Simulation summary

| compound | symmetry | system | theory | remark | result | expt. |
|---|---|---|---|---|---|---|
| PbCu$_2$BeTe$_4$ | I-4 | - | PET-MAD-S 1.6 (machine-learned potential) | - | enthalpy of formation -0.22 eV per atom | - |
| AuUSb$_2$ | P4/nmm | +3% biaxial strain in the (001) plane | PBEsol | - | DOS within ~0.4 eV of E$_F$ 1.734 states/eV per atom; energy difference ΔE with respect to the unstrained lattice 18.17 meV/atom; half-trace of the in-plane stress tensor (compression negative) 3.866 GPa | - |
| SnCdPbTe$_3$ | P3m1 | - | HSE06 | doubtful: it includes the strain energy of another functional's geometry | enthalpy of formation -0.37 eV per atom | - |
| ordered Rb$_{0.4}$Na$_{0.6}$Br | C2/m | -0.5% uniaxial strain along [001] | EV93 | - | theoretical E$_g$^dir 4.784 eV | - |
| HgAg$_2$Sc$_3$ | P4/mmm | - | PET-OMat-S (machine-learned potential) | - | cell volume per atom 20.9 A^3/atom | - |
| Cu$_4$Ti | I4/m | +4.5% biaxial strain in the (001) plane | PET-OMat-S (machine-learned potential) | - | cell volume per atom 12.9 A^3/atom | - |
| V$_3$S$_2$Te$_4$ | P3m1 | spins alternating (11-20) planes | v2-sregTM | - | DOS within ~0.4 eV of E$_F$ 0.780 states/eV per atom; largest atomic spin magnetic moment 0.721 Bohr magnetons | - |
| PbCu$_2$S$_2$Te | Imm2 | at 1 GPa | vdW-DF3-opt2 | - | DOS within ~0.2 eV of E$_F$ 0.715 states/eV per atom | - |
| V3Co2Pt | P4/mmm | on the lattice of V3Rh2Pt | MACE-MPA-0 (machine-learned potential) | - | G$_{Hill}$ 68.15 GPa; isotropic Young's modulus in the Voigt–Reuss–Hill (VRH) scheme 175.4 GPa; elastic constant C$_{11}$ 256.0 GPa; elastic constant C$_{12}$ 50.12 GPa; elastic constant C$_{13}$ 92.39 GPa; elastic constant C$_{33}$ 259.3 GPa | - |
| CaC$_2$ | I4/mmm | -2.4% biaxial strain in the (110) plane | WC | doubtful | conduction-band effective mass 0.41 m₀ | - |
| ZrSeTe | P1 | - | rev-vdW-DF2 | - | cell volume per atom 27.7 A^3/atom | - |
| Zn$_2$Be$_2$NaP$_3$ | R3m | R3m order with 50% unlike pairs | PBEsol | - | median optical transition energy 4.191 eV; energy measured from that of the R-3m ordering with an unlike-pair fraction of 67% -14.28 meV/atom | - |
| Mn2IrCo2PdAl2 | Pmmm | - | optPBE-vdW | - | net magnetization 1.12 Bohr magnetons per atom | - |
| C3H3IN2O3 | P21/m | - | r2SCAN+D3(BJ) | - | enthalpy of formation -0.09 eV per atom | - |
| HfZrV6Ge4 | Amm2 | +1.2% biaxial strain in the (001) plane | r²SCAN | - | cell volume per atom 15.6 A^3/atom | - |
| V4GaS8 | F-43m | - | WC | - | DOS within ~0.4 eV of E$_F$ 0.661 states/eV per atom | - |
| Ge3S2Te4 | P3m1 | at 3 GPa | r2SCAN+rVV10 | - | lattice constant a 3.612 Å; cell parameter along the c axis 18.63 Å; ρ 6.252 g/cm3; mean NN distance 2.639 Å; shortest bond length from Ge to its first coordination sphere 2.468 Å; first-shell Ge bond distance (max.) 2.777 Å | - |
| C$_7$H$_{13}$Cl$_2$N | P2$_1$2$_1$2$_1$ | at 2 GPa | HSE06+D3(BJ) | without LO-TO splitting | highest Γ-point phonon frequency 3187 1/cm | - |
| Mo$_2$VZrN$_4$ | P-1 | - | HSE06 | doubtful: the cells may differ in a second way, such as a distortion that only some of them made, so their differences needn't come from the stated change | DOS within ~0.4 eV of E$_F$ 0.230 states/eV per atom | - |
| ordered PbS$_{0.25}$Te$_{0.75}$ | R3m | - | MACE-MPA-0 (machine-learned potential) | - | bulk modulus B$_0$ 26 GPa | - |
| Hg$_2$MgSSe$_2$ | P3m1 | - | r²SCAN | - | theoretical energy gap 0.00 eV | - |
| Ga$_2$Se$_2$Te | I4$_1$md | +0.5% biaxial strain in the (100) plane | r²SCAN | - | cell volume per atom 29.4 A^3/atom | unstrained Ga2Se2Te (I41md): volume 28.26 Å³/atom (diffraction) |
| Fe$_2$NpSi$_2$ | I4/mmm | - | optB86b-vdW+SOC | - | theoretical energy gap 0.00 eV | - |
| InRhZrMg | F-43m | - | rev-vdW-DF2+SOC | - | hole eff. mass (directional harmonic avg.) 0.780 m₀ | - |
| Y$_6$GeTe$_3$Se$_2$ | C2/m | - | MACE-MPA-0 (machine-learned potential) | - | lowest Γ-point phonon frequency excluding acoustic modes (imaginary reported as negative) 61.45 1/cm | - |
| Au$_3$Co$_3$Fe | Cm | -1.5% uniaxial strain along [100] | r²SCAN | - | net magnetization 1.26 Bohr magnetons per atom | - |
| Sn$_3$Fe$_2$Mn | Cmmm | - | TM | doubtful | net magnetization 0.09 Bohr magnetons per atom | - |
| Ni$_4$PtPd$_2$Mn | P4/mmm | - | HSE06 | - | net magnetization 1.03 Bohr magnetons per atom | - |
| Pt$_5$Sc$_4$Y | P4/mmm | - | MACE-MPA-0 (machine-learned potential) | - | bulk modulus B$_0$ 127 GPa | - |
| FeRe$_5$ | Cmmm | on the lattice of Mn5Fe | HSE06 | - | theoretical energy gap 0.00 eV | - |
| Ga$_2$Na$_2$SeTe$_3$ | Fmm2 | - | GLLB-SC | - | conduction-band effective mass 0.25 m₀ | - |
| orthorhombic lanthanum chromium oxide | - | - | r²SCAN | not the ground state | ρ 6.689 g/cm3; mean NN distance 2.072 Å; lattice constant a 5.514 Å; lattice parameter b 7.791 Å; cell parameter along the c axis 5.522 Å; mean bond length between the Cr site and its 6 nearest neighbours 1.990 Å | density 6.74 g/cm³ (perovskite), a = 5.481, b = 7.761, c = 5.518 Å (on the paper's own axes) |